Computed values

Task: estimate the DFT-r2SCAN result for TiHfAs (space group Pnma).
Answer: enthalpy of formation -1.00 eV atom⁻¹

Task: estimate the r2SCAN+rVV10 result for Ge5Te7 (space group C2/m).
Answer: enthalpy of formation 0.04 eV atom⁻¹

Task: estimate the DFT-r2SCAN result for Zr3NbC2N2 (space group R-3m).
Answer: enthalpy of formation -1.41 eV atom⁻¹

Task: estimate the r2SCAN+rVV10 result for SnHgTl2Se4 (space group I-42m).
Answer: enthalpy of formation -0.44 eV atom⁻¹

Task: estimate the DFT-r2SCAN result for Heusler LiPd2Ge (space group Fm-3m).
Answer: enthalpy of formation -0.58 eV atom⁻¹

Q: What does r2SCAN+rVV10 give for VLi4S4 (space group Pnma)?
A: The enthalpy of formation is -1.32 eV atom⁻¹.

Q: What does r2SCAN+rVV10 give for 3R-molybdenum diselenide?
A: The enthalpy of formation is -0.75 eV atom⁻¹.
Experimentally, MoSe2 (P63/mmc) has a formation enthalpy of -234.2 kJ/mol (powder, 298.15 K, fluorine-combustion calorimetry).

Task: estimate the DFT-r2SCAN result for Zn4Pt4Nd3 (space group Immm).
Answer: enthalpy of formation -0.94 eV atom⁻¹

Q: What does DFT-r2SCAN give for Y2Fe2Ga2C (space group C2/m)?
A: The enthalpy of formation is -0.46 eV atom⁻¹.

Task: estimate the r2SCAN+rVV10 result for Cd2CaP2 (space group P-3m1).
Answer: enthalpy of formation -0.72 eV atom⁻¹

Task: estimate the DFT-HSE06 result for beta-magnesium molybdate.
Answer: enthalpy of formation -2.32 eV atom⁻¹
In the lab, MgMoO4 (C2/m) shows a formation enthalpy of -341.2 kcal/mol (298 K, EMF).

Task: estimate the DFT-r2SCAN result for Tl3NbO4 (space group Imm2).
Answer: enthalpy of formation -1.72 eV atom⁻¹